DFT results

r²SCAN run on (010) Ca2CrRe2O12 surface (C2/c, monoclinic), treated as non-magnetic finished: surface formation energy = 0.31 J m-2
the Boltzmann equation for a metal (on r2SCAN's electron-phonon coupling, with PBEsol's spin-orbit correction) run on PtTeSe (P3m1, trigonal), spin-orbit: if heavy finished: phonon-limited electrical resistivity at 300 K in the lowest-resistivity direction = 50.08 μΩ-cm, electrical resistivity anisotropy ratio (max/min) = 1.06, Drude relaxation time at 300 K (r2SCAN, with any spin-orbit correction) = 15.6 fs, r2SCAN resistivity of a square wire of width 8 nm at 300 K, including any spin-orbit correction = 89.4 μΩ-cm
r²SCAN run on PdCuGe (P-62m, hexagonal) finished: modulus of elasticity in shear = 39 GPa, elastic modulus (E) = 107 GPa
r²SCAN run on InWO4 (Pnma, orthorhombic) finished: E_f = -2.04 eV atom⁻¹
r2SCAN+rVV10 run on HgAlSbTe (R3m, rhombohedral) finished: E_f = -0.22 eV atom⁻¹
r²SCAN run on YCuSi (P63/mmc) finished: cell volume per atom = 18.6 Å3/atom; vs experiment: volume = 18.49 Å³/atom (diffraction)
r²SCAN run on Hf4V3C3Cl7F (P3m1, trigonal) finished: density = 6.02 g/cc, energy above the lowest-energy combination of other phases = 69 meV/atom, cohesive energy = 5.66 eV atom⁻¹, electronic DOS g(EF) = 0.08 per eV per atom
HSE06 run on OsW2Te4 (P-1) finished: calculated energy band gap = 0.68 eV
HSE06 run on GdTaO3 (Amm2, orthorhombic) finished: maximum local magnetic moment = 6.86 μB, volume magnetization μ0M = 0.00 T, E(lowest non-FM order) − E(FM) = -3 meV per magnetic atom
HSE06 run on LaThGe2MoN7 (Cmm2, orthorhombic) finished: E_f = -0.75 eV atom⁻¹
r²SCAN run on Fe2OsAl2Si3 (P-1, triclinic) finished: density = 7.13 g/cc, energy above the lowest-energy combination of other phases = 67 meV/atom, cohesive energy = 5.18 eV atom⁻¹
r²SCAN run on Zr2CoNiGeSb (R3m, rhombohedral) finished: cell volume per atom = 17.8 Å3/atom
r2SCAN+rVV10 run on Ba3LaZr2Ti2N8 (Cm, monoclinic) finished: minimum optical phonon frequency at q = 0 = 74 cm-1, frequency of the highest optical mode at q = 0 neglecting LO–TO splitting = 733 cm-1
HSE06 run on Tl2Ta3NbO11 (C2/c) finished: calculated Eg^dir = 3.04 eV
r²SCAN run on MgZn7O8 (F-43m, cubic) finished: density = 5.37 g/cc, energy above the lowest-energy combination of other phases = 23 meV/atom, cohesive energy = 3.95 eV atom⁻¹
r²SCAN run on BaCd2Sb2 (P63/mmc, hexagonal) finished: E_f = -0.68 eV atom⁻¹
r²SCAN run on Na2Au (Fm-3m, cubic) finished: calculated energy band gap = 0.00 eV
PBEsol run on V3Mo2Ge3 (P63/mcm, hexagonal) finished: E_f = -0.17 eV atom⁻¹
r²SCAN run on SrCaSn2O6 (R-3) finished: bulk modulus B = 129 GPa
first-order quasi-harmonic phonons in HSE06 (with r2SCAN's k-mesh correction) run on YAgO2 (R-3m, rhombohedral) finished: mean atomic volume at 300 K from the HSE06 hybrid functional with lattice vibrations included = 16.63 Å3/atom, fraction of the positive expansion contribution compensated by NTE modes (mode Grüneisen parameter γi < 0) at 300 K, calculated with HSE06 = 23 %
AMSET without the carriers' screening of phonons (r2SCAN's bands fitted to HSE06's, with spin-orbit coupling) run on SrNb2Se4 (Pbcm, orthorhombic), temperature: 600, bands: hse06, carriers: holes, doping: 19 finished: Seebeck coefficient calculated with AMSET at 600 K and a hole concentration of 10¹⁹ cm⁻³ = 398 μV/K, p-type PF_max (AMSET, 600 K) = 15.9 μW/(cm K²), maximum p-type power factor along the best axis at 600 K from AMSET = 24.3 μW/(cm K²), best-to-worst-axis S²σ ratio at 600 K from AMSET, at the hole concentration that maximises the best-axis S²σ = 3.0, figure of merit zT at 600 K and optimal hole doping, using an assumed value of κl = 0.71
r2SCAN+rVV10 run on NaLiCa4Sb2O2 (P2/m, monoclinic) finished: cell volume per atom = 20.4 Å3/atom
r2SCAN+U run on TlCuO (C2/c, monoclinic) finished: magnetic moment per atom = 0.00 Bohr magnetons per atom
phonons at Γ and the response to a field (r2SCAN) run on K2AsP (P212121, orthorhombic), temperature: 600, bands: hse06, carriers: electrons, doping: 19 finished: static dielectric constant used in AMSET = 9.9, effective energy of the polar optical phonons = 17 meV
r2SCANh, of the electrons alone, at long wavelengths run on SrBe(CN2)2 (I4/mcm, tetragonal) finished: birefringence = 0.502, index of refraction = 1.814
r²SCAN run on (110) Ru2VSi surface (P4/mmm, tetragonal) finished: electron work function = 4.57 eV
r2SCAN with the coupling to phonons run on Ti5C4H (I4/m), spin-orbit: if heavy finished: γ (r2SCAN, with SOC correction if any) = 14.95 mJ/(mol K²)
r²SCAN run on Sc2MgB6 (Pmma, orthorhombic) finished: modulus of elasticity in shear = 179 GPa, elastic modulus (E) = 405 GPa
r²SCAN run on Li2PtSb (F-43m), (331) surface finished: surface formation energy = 0.73 J m-2
r²SCAN run on GdBiCr2O6 (Pmc21) (remark: the magnetic order is undecided) finished: magnetic moment per atom = 0.00 Bohr magnetons per atom
r²SCAN run on (105) Sn4As3Se surface (I4/mmm, tetragonal) finished: surface formation energy = 0.41 J m-2
r2SCANh run on Ta2V4O9 (P3c1, trigonal) finished: cell volume per atom = 11.0 Å3/atom